First-principles data

- tetragonal TiH2: r²SCAN cell volume per atom 7 Å³/atom [expt.: volume = 7.25 Å³/atom (diffraction)]
- NbTi2O6 in P-3m1: PBE+U computed E_gap 0.0 eV
- 3C-AlN: GW (G0W0@PBE) computed minimum direct band gap 5.942 eV [expt.: AlN (F-43m): smallest direct gap = 5.93 eV (film, spectroscopic ellipsometry)]
- YNi4B in P6/mmm, hexagonal, +3% uniaxial strain along [11-20], other dimensions held: PBEsol mean nearest-neighbour distance 2.231 Å, shortest Y–neighbor distance in the first coordination shell 2.826 Å, longest Y bond length in the first coordination shell 3.434 Å